DFT results

InGaSb2 (C222), +3% shear strain between [010] and [100]
functional: SevenNet-0 (machine-learned potential)
E(ε) − E(0): 0.045 meV atom⁻¹
shear stress τ: 0.030 GPa

beryllium cadmium mercury telluride (BeCd2HgTe4) (Pm), +1.5% biaxial (010) strain at constant perpendicular cell length
functional: DFT (PBE)
CBM effective mass: 0.06 m_e

tin silicide (SnSi2) (P-3m1)
functional: PW91
volume: 24.9 A^3/atom

intermetallic Fe3Sn (P6_3/mmc), (0001)-layered antiferromagnetic order
functional: DFT (PBEsol)
volume: 13.0 A^3/atom
experimental value: Fe3Sn (P63/mmc): volume 13.98 Å³/atom (diffraction)

La2Ti2O7 (Cmc21), +1% biaxial strain in the (001) plane
functional: r2SCAN meta-GGA
CBM effective mass: 1.47 m_e

Tl2SnGeCl6 (Pm)
functional: PBE0@PBE
calculated band gap: 4.45 eV

calcium titanium zirconium oxide (Ca2TiZrO6) (P4/mmm)
functional: SevenNet-l3i5 (machine-learned potential)
remark: without LO-TO splitting
maximum zone-center phonon frequency (no LO-TO splitting): 833 1/cm

SnPbZrTiO6 (Imm2), +2.4% biaxial strain in the (001) plane, other dimensions held
functional: DFT (PBEsol)
hole effective mass (harmonic mean over directions): 0.626 m_e
E(ε) − E(0): 13.86 meV atom⁻¹
mean in-plane stress (negative in compression): 6.907 GPa